DFT results

crystal; space group; system; functional; result; experimental value
Mn2F5; No. 2; element: Li; r2SCAN+U; computed Eg (Li-filled) 3.65 eV; -
CdCr2Se4 spinel; -; -; r2SCAN+rVV10; heat of formation -0.83 eV per atom; -
Li5Fe3O8; C2; element: Fe; PBEsol+U+V; "average linear-response Hubbard U 6.68 eV; mean linear-response V (metal–ligand) 1.16 eV; PBEsol+U+V d-orbital weight at the VBM 15 %"; -
NaLaTcH7; No. 113; -; r²SCAN; net magnetic moment μ 0.00 Bohr magnetons per atom; -
α-CuAlBr4; P-42c; -; GGA-PBE; "volumetric mass density 3.59 g/cc; formation energy ΔEcp relative to the most competing phases -26 meV atom⁻¹; cohesive energy (E_coh) 2.94 eV per atom"; -
4H-SrMnO3; -; -; PBEsol+DMFT at 600 K, paramagnetic; "maximum instantaneous local moment along a single axis (DMFT) 3.12 Bohr magnetons; largest long-lived local moment along one axis in paramagnetic DMFT 2.9 Bohr magnetons; paramagnetic DFT+DMFT gap 2.2 eV"; SrMnO3 (4H hexagonal perovskite, P63/mmc): band gap = 2.5 eV (film, UV-Vis transmission)
BaSb2O4; No. 56; -; HSE06; computed lowest direct bandgap 2.52 eV; -
NaRaSF; No. 129; -; r²SCAN; computed band gap Eg 3.55 eV; -
RbNaCoO3; No. 63; -; r2SCAN+U; "volumetric mass density 4.22 g/cc; formation energy ΔEcp relative to the most competing phases 47 meV atom⁻¹"; -
LiH5TeO6; No. 1; spin polarization neglected; r2SCAN+rVV10; atomic volume 8.4 Å^3/atom; -
KNaPd2S4; No. 12; -; r2SCAN+rVV10; atomic volume 20.7 Å^3/atom; -
Ca2CrRuO6; P21/m; -; r2SCAN+U; atomic volume 11.1 Å^3/atom; -
KNaCo2O4; No. 82; -; r2SCAN+U; "volumetric mass density 3.66 g/cc; formation energy ΔEcp relative to the most competing phases 90 meV atom⁻¹"; -
CsMgVF6; Imma; -; r2SCAN+U; net magnetic moment μ 0.00 Bohr magnetons per atom; -
Cs2AgLaF6; No. 225; -; r²SCAN; atomic volume 21.3 Å^3/atom; -
KAgO2; No. 63; -; r2SCAN+rVV10; net magnetic moment μ 0.00 Bohr magnetons per atom; -